In3Al3NP5 (P3m1, trigonal)
functional: DFT-PBEsol
stiffness matrix element C44: 33.78 GPa
Voigt-Reuss-Hill Poisson ratio ν_VRH: 0.298
Vickers hardness HV from an empirical formula: 5.791 GPa
longitudinal sound speed in the polycrystalline material: 5.856 km s⁻¹
vt (polycrystal): 3.139 km s⁻¹
Debye temperature (elastic): 377.5 K

silver indium disulfide (P3m1, trigonal)
functional: PET-OMAD-S (machine-learned potential)
stiffness matrix element C44: 11.78 GPa
Voigt-Reuss-Hill Poisson ratio ν_VRH: 0.392
longitudinal sound speed in the polycrystalline material: 4.045 km s⁻¹
vt (polycrystal): 1.706 km s⁻¹
Debye temperature (elastic): 208.0 K
experimental value: AgInS2 (chalcopyrite, I-42d): Debye temperature = 201 K

CsKCd2As2 (P-3m1)
functional: PET-OMat-S+D3(BJ) (machine-learned potential)
stiffness matrix element C44: 13.05 GPa
Voigt-Reuss-Hill Poisson ratio ν_VRH: 0.232
longitudinal sound speed in the polycrystalline material: 3.254 km s⁻¹
vt (polycrystal): 1.922 km s⁻¹
Debye temperature (elastic): 199.7 K

Bi12SnO20 (I23, cubic)
functional: HISS
stiffness matrix element C44: 24.86 GPa
Voigt-Reuss-Hill Poisson ratio ν_VRH: 0.272
longitudinal sound speed in the polycrystalline material: 3.438 km s⁻¹
vt (polycrystal): 1.923 km s⁻¹
Debye temperature (elastic): 252.0 K

InZn3GaSe6 (R3m, rhombohedral)
functional: PET-OMAD-S+D3(BJ) (machine-learned potential)
stiffness matrix element C44: 15.50 GPa
Voigt-Reuss-Hill Poisson ratio ν_VRH: 0.353

TiMnPt2 (I4/mmm)
functional: SevenNet-l3i5 (machine-learned potential)
stiffness matrix element C44: 74.25 GPa
Voigt-Reuss-Hill Poisson ratio ν_VRH: 0.361
longitudinal sound speed in the polycrystalline material: 4.262 km s⁻¹
vt (polycrystal): 1.988 km s⁻¹
Debye temperature (elastic): 268.9 K

LiClF6 (R-3, rhombohedral)
functional: DFT-PBEsol
remark: doubtful: it relaxed to a cell whose proportions differ from the given one's by over 8%
stiffness matrix element C44: 4.53 GPa
Voigt-Reuss-Hill Poisson ratio ν_VRH: 0.253
longitudinal sound speed in the polycrystalline material: 2.496 km s⁻¹
vt (polycrystal): 1.436 km s⁻¹
Debye temperature (elastic): 196.2 K

Mo2W3N5 (P-6m2)
functional: PET-MAD-S 1.6 (machine-learned potential)
stiffness matrix element C44: 81.26 GPa
Voigt-Reuss-Hill Poisson ratio ν_VRH: 0.332
longitudinal sound speed in the polycrystalline material: 5.972 km s⁻¹
vt (polycrystal): 2.993 km s⁻¹
Debye temperature (elastic): 462.2 K

RbIrS2 (R3m, rhombohedral)
functional: PET-OMat-S (machine-learned potential)
stiffness matrix element C44: 28.08 GPa
Voigt-Reuss-Hill Poisson ratio ν_VRH: 0.264
longitudinal sound speed in the polycrystalline material: 4.243 km s⁻¹
vt (polycrystal): 2.404 km s⁻¹
Debye temperature (elastic): 285.6 K

Ta5Mo2 (R-3m, rhombohedral)
functional: PET-OMAD-S (machine-learned potential)
stiffness matrix element C44: 56.42 GPa
Voigt-Reuss-Hill Poisson ratio ν_VRH: 0.383
longitudinal sound speed in the polycrystalline material: 4.131 km s⁻¹
vt (polycrystal): 1.798 km s⁻¹
Debye temperature (elastic): 235.6 K

SrScGa (P4/nmm)
functional: PET-OMAD-S (machine-learned potential)
stiffness matrix element C44: 15.15 GPa
Voigt-Reuss-Hill Poisson ratio ν_VRH: 0.276
longitudinal sound speed in the polycrystalline material: 3.967 km s⁻¹
vt (polycrystal): 2.206 km s⁻¹
Debye temperature (elastic): 242.0 K

LiCu2Si (Fm-3m, cubic), at 5 GPa
functional: DFT-PBEsol
stiffness matrix element C44: 120.3 GPa
Voigt-Reuss-Hill Poisson ratio ν_VRH: 0.288
longitudinal sound speed in the polycrystalline material: 6.203 km s⁻¹
vt (polycrystal): 3.384 km s⁻¹
Debye temperature (elastic): 504.4 K

Lu2Y2GaN5 (R-3m, rhombohedral)
functional: SevenNet-l3i5 (machine-learned potential)
stiffness matrix element C44: 91.57 GPa
Voigt-Reuss-Hill Poisson ratio ν_VRH: 0.295
longitudinal sound speed in the polycrystalline material: 5.958 km s⁻¹
vt (polycrystal): 3.212 km s⁻¹
Debye temperature (elastic): 451.2 K

CaYAu2Ge2 (P-3m1, trigonal)
functional: PET-OMat-S (machine-learned potential)
stiffness matrix element C44: 30.08 GPa
Voigt-Reuss-Hill Poisson ratio ν_VRH: 0.291
longitudinal sound speed in the polycrystalline material: 3.646 km s⁻¹
vt (polycrystal): 1.981 km s⁻¹
Debye temperature (elastic): 234.2 K

KCdSb (P63/mmc, hexagonal)
functional: PET-OMAD-S+D3(BJ) (machine-learned potential)
stiffness matrix element C44: 13.51 GPa
Voigt-Reuss-Hill Poisson ratio ν_VRH: 0.225
longitudinal sound speed in the polycrystalline material: 3.045 km s⁻¹
vt (polycrystal): 1.815 km s⁻¹
Debye temperature (elastic): 189.8 K
experimental value: KCdSb (tetragonal, P4/nmm): longitudinal speed of sound = 2.688 km/s (ceramic, 300 K, ultrasonic echometer), transverse speed of sound = 1.565 km/s (ceramic, 300 K, ultrasonic echometer)

Nb2WMo4 (R3m)
functional: SevenNet-l3i5 (machine-learned potential)
stiffness matrix element C44: 44.58 GPa
Voigt-Reuss-Hill Poisson ratio ν_VRH: 0.420
longitudinal sound speed in the polycrystalline material: 5.277 km s⁻¹
vt (polycrystal): 1.963 km s⁻¹
Debye temperature (elastic): 260.4 K